DFT results

1T-VSe2 (P-3m1) by r2SCAN0 (remark: in its own antiferromagnetic order) → total magnetic moment per atom 0.00 μB per atom
HgIn2S4 thiospinel by rev-vdW-DF2 → unit-cell edge length a 10.976 Å [lab value: a = 10.812 Å]
BaB6 (Pm-3m, #221) by LDA → ΔH_f -0.45 eV/atom [lab value: formation enthalpy = -79.6 kcal/mol (298 K)]
CsInCl3 (I4/m, #87), after r2SCAN+rVV10 structural relaxation by DD-r2SCANH with spin-orbit coupling → calculated band gap 3.57 eV [lab value: optical gap = 3.0 eV (charge-ordered distorted double perovskite, 300 K, optical absorbance)]
RbBiGeS4 (P21/c, #14) by PBE0 → ΔH_f -0.71 eV/atom
wittichenite (BiCu3S3) by LDA (remark: it relaxed far from the starting structure; the highest of several in any direction) → ω_LO(Γ) 368 cm-1
hausmannite (Mn3O4) by revPBE+D3 (remark: D3 may have made this false) → average volume per atom 11.1 Å3/atom [lab value: volume = 11.16 Å³/atom (diffraction)]
chalcopyrite ZnGeP2 (I-42d, #122) by revPBE+D3 → effective isotropic shear modulus μ 51.0 GPa, E_iso 128 GPa, isotropic Poisson's ratio 0.252, elastic constant C11 131 GPa, elastic constant C12 62.2 GPa, elastic constant C13 63.7 GPa